DFT results

In the lab, NaBr (Fm-3m) shows a bulk modulus of 22.6 GPa (4.2 K).
Q: What does GGA-PBE give for NaBr (P6$_{3}$/mmc, No. 194) (P-62m starting geometry)?
A: The bulk modulus is 19 GPa.

Task: estimate the GGA-PBEsol result for WSiC$_{2}$ (Pmn2$_{1}$, No. 31) ((010) biaxial strain, ε = +1.5%).
Answer: density of states within about 0.2 eV of the Fermi level 0.452 states/eV per atom, energy relative to the unstrained cell 5.642 meV/atom and mean in-plane stress, positive in tension 5.412 GPa

Q: What does GGA-PBEsol give for Ag$_{3}$AuCu$_{2}$Sn$_{2}$ (Amm2, No. 38) (under 20 GPa)?
A: The density of states within about 0.2 eV of the Fermi level is 0.247 states/eV per atom.

Q: What does rigid-ion Morse (force field) give for clinopyroxene MgGeO3 (C2/c) (+2.4% uniaxial strain along [001])?
A: The energy relative to the unstrained cell is -2.502 meV/atom and the uniaxial stress, positive in tension is -2.362 GPa.

Q: What does DFT-LDA give for SiGe7 (P3m1)?
A: The lowest optical phonon at the zone centre (negative if imaginary) is 49.52 cm⁻¹.

Q: What does SevenNet-l3i5 (machine-learned potential) give for Ge$_{5}$Si$_{7}$ (P3m1, No. 156)?
A: The formation energy is 0.01 eV/atom.

Task: estimate the RPBE result for Ga$_{2}$NP (P3m1, No. 156).
Answer: density of states within about 0.2 eV of the Fermi level 0.075 states/eV per atom

Task: estimate the DFT-LDA result for Ga6P4SbAs (Pm).
Answer: calculated smallest direct gap 0.336 eV

When unstrained Ba2YInSe5 (Cmc21) is measured, the volume is 29.37 Å³/atom (153 K, diffraction).
Task: estimate the GGA-PBEsol result for Ba$_{2}$YInSe$_{5}$ (Cmc2$_{1}$, No. 36) ((001) biaxial strain, ε = +0.5%).
Answer: volume 29.0 Å³/atom

Task: estimate the GGA-PBE result for ordered Ga$_{0.875}$Al$_{0.125}$As (Cm, No. 8) ((100) biaxial strain, ε = +2%).
Answer: longest distance from Ga to its first shell of neighbours 2.533 Å and strain normal to the (100) plane -0.886 %

Task: estimate the GGA-PBEsol result for TiAgCoAl (Pmmm, No. 47).
Answer: volume 14.1 Å³/atom

Q: What does rev-vdW-DF2 give for SnPbSSe (P3m1, No. 156)?
A: The density is 5.397 g/cm³, the mean distance to the nearest neighbour is 2.805 Å, the lattice constant a is 5.034 Å, the lattice constant c is 6.127 Å and the mean distance from the Sn site to its 4 nearest neighbours is 2.859 Å.